Calculated properties

1. rhombohedral KBe2BO3F2 (space group R32, #155): r²SCAN hole effective mass (harmonic mean over directions) 2.597 m_e
2. rhombohedral zinc germanium nitride (space group R3m, #160), applied [11-20]–[1-100] shear of +1.5%: GGA-PBE lowest zone-centre optic mode frequency (negative when imaginary) 120.2 1/cm
3. monoclinic In2AlPSb2 (space group Cm, #8), under biaxial strain of +0.8% in the (001) plane: PET-OMAD-S (machine-learned potential) V/N 29.3 Å³ per atom
4. Sn6O (space group P-31m), at 2 GPa: GGA-PBEsol V/N 22.8 Å³ per atom
5. Sb4S3SeTe2, two-dimensional crystal, +4% uniaxial strain along the shortest lattice vector: HSE (remark: doubtful) VBM depth below vacuum 5.62 eV
6. trigonal CdMnS2 (space group P3m1, #156): GGA-PBEsol (remark: doubtful: it includes the strain energy of another functional's geometry) E_form -0.49 eV per atom
7. 2H-LiNbS2 (space group P63/mmc), at 2 GPa: GGA-PBE V/N 15.5 Å³ per atom [measured: LiNbS2 (P63/mmc) at ambient pressure: volume 15.49 Å³/atom (diffraction)]
8. NaCl-type strontium telluride: r²SCAN V/N 37.8 Å³ per atom
9. hexagonal HfTaNi6 (space group P-6m2, #187), (11-20)-plane biaxial strain: +2%, cell clamped out of plane: GGA-PBEsol average nearest-neighbor distance ⟨d_NN⟩ 2.507 angstrom, shortest bond length from Ta to its first coordination sphere 2.566 angstrom, longest Ta–X distance (X = first-shell neighbor) 2.657 angstrom
10. VN (space group Fm-3m), at 9 GPa: GGA-PBEsol (remark: doubtful) elastic stiffness constant C11 782.8 GPa [measured: VN (Fm-3m): C11 533 GPa (film, line-focus acoustic microscopy)]
11. NbSbI (space group P-6m2): GGA-PBE (remark: doubtful: it includes the strain energy of another functional's geometry) E_form -0.05 eV per atom
12. hexagonal SbNbBi2F2 (space group P-6m2, #187): PET-MAD-S 1.6 (machine-learned potential) (remark: doubtful: it includes the strain energy of another functional's geometry) E_form -0.72 eV per atom
13. Ba2HgB2O6 (space group R-3m), at 7.5 GPa: mBJ theoretical minimum direct band gap 3.458 eV
14. trigonal GaAlP2 (space group P3m1, #156): MACE-MPA-0 (machine-learned potential) bulk modulus 87 GPa
15. rhombohedral Ho2Mn15In2 (space group R-3m, #166): GGA-PBE V/N 14.2 Å³ per atom
16. Sc4InN5 (space group Immm), +1.5% biaxial strain in the (100) plane, other dimensions held: GGA-PBEsol (remark: doubtful: the differences between the cells may be largely numerical noise or rounding) conduction-band effective mass 0.30 m_e
17. tetragonal HfVN2 (space group P4/mmm, #123), -1.2% uniaxial deformation along [100]: LDA (remark: not the ground state) density of states within about 0.2 eV of the Fermi energy 0.786 states/eV per atom, ⟨v_F⟩ 4.177 10⁵ m/s, spin polarization near the Fermi level 10.88 %, max. atomic spin moment m_s 0.236 μ_B
18. monoclinic Ge2Bi2Te5 (space group Cm, #8), under biaxial strain of +3% in the (010) plane: GGA-PBE longest Bi–X distance (X = first-shell neighbor) 3.582 angstrom, perpendicular strain ε_⊥ along the (010) normal -0.334 %
19. Ta2Nb4C3 (space group Cm): r²SCAN density of states within about 0.2 eV of the Fermi energy 0.263 states/eV per atom
20. monoclinic BaSn3O4 (space group Cm, #8): r²SCAN+rVV10 hole effective mass (harmonic mean over directions) 1.209 m_e
21. hexagonal K6MnO4 (space group P63mc, #186): PET-OMat-S (machine-learned potential) elastic stiffness constant C44 14.30 GPa, polycrystalline Poisson's ratio ν (Hill average) 0.277, isotropic aggregate V_P 4.387 km s⁻¹, aggregate shear-wave velocity V_S 2.437 km s⁻¹, θ_D from the mean sound velocity 298.3 K
22. orthorhombic Mo3ReS8 (space group Pmm2, #25), +3% strain along [100], no Poisson relaxation: GFN1-xTB (tight binding) (remark: doubtful: it relaxed to a cell whose proportions differ from the given one's by over 8%) density of states within about 0.4 eV of the Fermi energy 0.226 states/eV per atom, strain-induced change in total energy 6.551 meV per atom, tension-positive uniaxial stress 3.800 GPa
23. tetragonal RuMnAl2 (space group P4/mmm, #123): GGA-PBEsol V/N 13.0 Å³ per atom
24. ScInN2 (space group P4/mmm): r²SCAN Hill shear modulus 126.6 GPa, Young's modulus (Voigt–Reuss–Hill average) 313.2 GPa, elastic stiffness constant C11 395.2 GPa, elastic stiffness constant C12 76.37 GPa, elastic stiffness constant C13 131.8 GPa
25. cubic CaTlBi (space group F-43m, #216): r²SCAN (remark: without LO-TO splitting) highest-frequency Γ mode without LO–TO splitting 118 1/cm
26. tetragonal CuSnO2 (space group P4mm, #99): LDA lowest zone-centre optic mode frequency (negative when imaginary) 158.8 1/cm
27. tetragonal MgCdZn2O4 (space group P4mm, #99): LDA density of states within about 0.2 eV of the Fermi energy 0.064 states/eV per atom
28. InGaPAs (space group P-4m2), +1.5% biaxial strain in the (001) plane: GGA-PBEsol V/N 24.3 Å³ per atom
29. NiPt (space group R-3m): GGA-PBE V/N 13.6 Å³ per atom
30. monoclinic ZrNbNi2 (space group Pm, #6): AM05 (remark: doubtful: it includes the strain energy of another functional's geometry) E_form -0.28 eV per atom
31. CaF2-type nickel disilicide: MACE-MPA-0 (machine-learned potential) Hill shear modulus 49.88 GPa, Young's modulus (Voigt–Reuss–Hill average) 135.8 GPa, elastic stiffness constant C11 219.7 GPa, elastic stiffness constant C12 135.8 GPa, elastic stiffness constant C44 56.02 GPa
32. orthorhombic Ba2TiPbO6 (space group Amm2, #38), -4.5% uniaxial deformation along [100]: GGA-PBEsol V/N 14.3 Å³ per atom